Computed values

Within GGA-PBEsol, Ba2PdPtGe6 (Amm2) is found to have a Debye temperature (elastic) of 283.8 K.
Cs2AgIrCl6 (P-3m1) was studied in GGA-PBEsol, where its Debye temperature (elastic) equals 110.4 K.
Be<sub>2</sub>SrPAs (#107) was studied in GGA-PBEsol, where its Debye temperature (elastic) equals 389.2 K.
ZnCuIr<sub>2</sub> (#99) was studied in HSE, where its Debye temperature (elastic) equals 351.8 K.
La<sub>3</sub>P<sub>2</sub>Te (#71) was studied in GGA-PBEsol, where its Debye temperature (elastic) equals 284.5 K.
Zn<sub>5</sub>HgS<sub>3</sub>Se<sub>3</sub> (#156) was studied in GGA-PBEsol, where its Debye temperature (elastic) equals 266.5 K.
Within GGA-PBEsol, B<sub>4</sub>N<sub>2</sub>PAs (#160) is found to have a Debye temperature (elastic) of 911.6 K.
Experiment gives FeAs2 (Pnnm) at ambient pressure a Debye temperature of 510 K (single crystal, calorimetric, specific heat). Within GGA-PBEsol, loellingite FeAs<sub>2</sub> (at 4 gigapascals) is found to have a Debye temperature (elastic) of 548.3 K.
Pd<sub>6</sub>VTiSc<sub>4</sub> (#12) was studied in PET-OMat-S (machine-learned potential), where its Debye temperature (elastic) equals 246.5 K.
ZnAgMgSr (#160) was studied in GGA-PBEsol, where its Debye temperature (elastic) equals 219.5 K.
NbW<sub>2</sub>Ta<sub>2</sub> (#12) was studied in GGA-PBEsol, where its Debye temperature (elastic) equals 263.8 K.
Tl<sub>4</sub>SiGe<sub>3</sub>P<sub>4</sub> (#8) was studied in GGA-PBEsol, where its Debye temperature (elastic) equals 250.0 K.
Be2CuInS4 (I-42m) was studied in GGA-PBEsol, where its Debye temperature (elastic) equals 415.7 K.
Within PET-OMAD-S (machine-learned potential), Nb<sub>3</sub>TaN<sub>4</sub> (#8) is found to have a Debye temperature (elastic) of 652.2 K.
ZrTaAlC (P-3m1) was studied in PET-MAD-S 1.6 (machine-learned potential), where its Debye temperature (elastic) equals 468.7 K.
LiZnBiF6 (P3) was studied in GGA-PBEsol, where its Debye temperature (elastic) equals 306.2 K.